| Compound | Symmetry | System | Theory | Volume [Å³/atom] | lab value |
|---|---|---|---|---|---|
| MoTaO4 | P-421m | - | DFT-PBEsol | 11.3 | - |
| ordered Sn₀.₅Ge₀.₅ | P6₃mc | uniaxial strain ∥ [0001]: +0.5% | GFN1-xTB (tight binding) | 28.3 | - |
| Al₈CoSc₂ | P4/mmm | - | OFR2 | 16.2 | - |
| NiRu | P3m1 | - | SevenNet-l3i5 (machine-learned potential) | 12.7 | - |
| InGa3P4 | Pmm2 | - | B1WC | 21.1 | - |
| ordered Cd₀.₇₅Hg₀.₂₅Te | R3m | - | Stillinger-Weber (force field) | 33.9 | - |
| PF3 | Ama2 | - | DFT (LDA) | 15.1 | - |
| ordered InSb₀.₅As₀.₅ | P3m1 | - | AM05 | 31.7 | - |
| ordered Hf₀.₇₅Zr₀.₂₅H₂ | I4/mmm | - | DFT-r2SCAN | 8.7 | - |
| NiSi₂ | Fm-3m | (110) plane strained biaxially by -0.75% | GFN1-xTB (tight binding) | 14.9 | unstrained NiSi2 (Fm-3m): volume = 13.17 Å³/atom (diffraction) |
| AsGaInP | I2₁2₁2₁ | - | WC | 24.1 | - |
| Ta₂TiW₄ | R-3m | - | EAM (force field) | 16.7 | - |